First-principles data

crystal	space group	measured	method	atomic volume [Å³/atom]
rhombohedral ordered W₁.₅Mo₁.₅Te₄	R3, rhombohedral	-	r2SCAN+rVV10	25.6
tetragonal HgInP₂	P-4m2, tetragonal	-	r2SCAN+rVV10	25.0
Ba7I2F12	P-6	-	r2SCAN	20.8
K4Ba10CuNb15O50	P2/m	-	r2SCAN	14.6
triclinic Ag₂HfI₂Cl₄	P-1, triclinic	-	r2SCAN+rVV10	27.8
rhombohedral La₃BiO₆	R-3, rhombohedral	-	r2SCAN	18.1
orthorhombic LiMg₄PdF₁₂	P2₁2₁2, orthorhombic	-	PBEsol	11.3
orthorhombic Ti₄PdZnGa₁₀	Immm, orthorhombic	-	r2SCAN	15.1
trigonal NiZrTe	P-3m1, trigonal	-	r2SCAN	23.5
CsAgHfTe3	Cmcm	-	r2SCAN+rVV10	32.8
Cs9AsTe3	P2/m	-	r2SCAN+rVV10	52.5
BeGeSi5N8	Pm	-	r2SCAN	10.0
K4Ba4Bi4HfSn3O24	I-42m	-	r2SCAN	14.3
defect chalcopyrite ZnAl₂Se₄	-	volume = 23.58 Å³/atom (diffraction)	r2SCAN+rVV10	23.8
Ag2MgGeS4	I-4	-	r2SCAN	22.4
triclinic Hf₃N₄	P-1, triclinic	Hf3N4 (I-43d): volume = 10.75 Å³/atom (diffraction)	PBEsol	13.0
monoclinic VO₂F	Cc, monoclinic	-	r2SCAN	12.1
cubic Pt₇Sb	Fm-3m, cubic	-	r2SCAN+rVV10	15.7
monoclinic TaMo₃₅N₁₉	Cm, monoclinic	-	r2SCAN	11.9
triclinic MnPd₁₅Se₃₁I	P1, triclinic	-	r2SCAN+rVV10	22.0
monoclinic Li₂MgAl₄Te₈	C2, monoclinic	-	r2SCAN+rVV10	30.9
trigonal RhPt₅	P-3m1, trigonal	-	r2SCAN	15.1
monoclinic Na₃PtO₄	P2/c, monoclinic	-	r2SCANh	11.5
NaBiO3	R3c	NaBiO3 (R-3): volume = 14.30 Å³/atom (diffraction)	r2SCANh	12.9
rhombohedral Fe₆CoGe	R-3m, rhombohedral	-	r2SCAN	11.8
cubic YScC	F-43m, cubic	-	r2SCAN	20.5
trigonal InSiAsO₆	P-31c, trigonal	-	r2SCAN	10.0
orthorhombic Mn₇Ni₂Ga₇	Pmm2, orthorhombic	-	r2SCAN	13.7
trigonal Li₇Zr₄N₇	P3m1, trigonal	-	r2SCAN	11.2
HfRu3C	Pm-3m	-	r2SCAN	13.4
BaLaCuTe3	Pnma	volume = 32.60 Å³/atom (diffraction)	r2SCAN	34.0
La24Cu21Sb32	R3	-	r2SCAN	25.0